crystal, space group, system, method, remark, computed E_g [eV], observed
Ge3 Si5, #38, -, GGA-PBE, -, 0.3, -
erbium sulfide ErS, #225, +1.2% [001] uniaxial strain, WC, not the ground state, 0.0, -
Br1 Ca1 Cs1 I2, #47, ε_biax = -1% in the (001) plane, DFT-LDA, -, 3.4, -
In2 S1 Se1, -, ultrathin sheet, PBEsol+SOC, -, 1.7, -
chromium tantalum nitride CrTaN2, #166, in the unit cell of CrMoN2, GGA-PBEsol, -, 0.0, -
CsPbCl3, I4/mcm, -, HSE, -, 3.2, -
PbO, -, "sheet, on the lattice of SnO", GGA-PBEsol, -, 3.1, -
bcc Fe, -, "under biaxial strain of +4.5% in the (111) plane, other dimensions fixed", GGA-PBEsol, -, 0.0, "unstrained Fe (Im-3m): band gap 0 eV (a metal, no gap)"